DFT results

According to r2SCAN meta-GGA, Ta3P5 in Cmcm (+3% biaxial strain in the (010) plane, other dimensions held) has a mean distance to the closest neighbouring atom of 2.460 angstrom, a d$_{min}$(Ta–first shell) of 2.470 angstrom and a first-shell Ta bond distance (max.) of 2.560 angstrom. According to vdW-DF2, NiSi2 in Fm-3m has a DOS within ~0.2 eV of E$_F$ of 0.325 states/eV per atom, an average electron speed at the Fermi level of 7.400 10⁵ m/s, a directionally averaged bare plasma frequency of 6.007 eV and a (ρλ)_avg over directions of 11.42 10⁻¹⁶ Ω m². Experimentally, NiSi2 (Fm-3m) has a plasma energy of 4.6 eV (Drude fit to optical constants). According to DFT-LDA, orthorhombic Sc$_3$AuGa$_2$AlGe$_2$ in Amm2 (remark: doubtful: it includes the strain energy of another functional's geometry) has a formation enthalpy of -0.71 eV per atom. At the HISS level, Ba5SrS2Se4 in C2/m shows an average volume per atom of 34.2 Å^3/atom.